Band gap, by material and method

EuRhIn (Pnma): expt.: 0 eV (metallic, no gap) | calculated: r²SCAN 0.00 eV
D023 ZrAl3 (I4/mmm): expt.: 0 eV (tetragonal, a metal, no gap) | calculated: DFT-LDA 0.00 eV; GGA-PBE 0.00 eV; GGA-PBEsol 0.00 eV
filled skutterudite UFe4P12: expt.: 0.05 eV (filled skutterudite, single crystal, transport gap from exp(Eg/2kT) fit, resistivity vs temperature) | calculated: HSE 1.08 eV; r²SCAN 0.38 eV
orthorhombic MnAl6: expt.: 0 eV (metallic, no gap) | calculated: r²SCAN 0.00 eV; GGA-PBE 0.00 eV; DFT-LDA 0.00 eV
defect chalcopyrite CdGa2Se4: expt.: 2.43 eV (defect chalcopyrite, 298 K) | calculated: DFT-LDA 1.27 eV; HSE 2.42 eV; r²SCAN 1.95 eV
ε-AuSn2: expt.: 0 eV (a metal, no gap) | calculated: GGA-PBE 0.00 eV; r²SCAN 0.00 eV; GGA-PBEsol 0.00 eV
Ruddlesden-Popper Ba2PbO4: expt.: 1.7 eV (tetragonal, powder); 1.45 eV (powder, diffuse reflectance) | calculated: GGA-PBE 1.28 eV; GGA-PBEsol 1.38 eV; DFT-LDA 1.35 eV
TcBe22 (Fd-3m): expt.: 0 eV (cubic, a metal, no gap) | calculated: r²SCAN 0.00 eV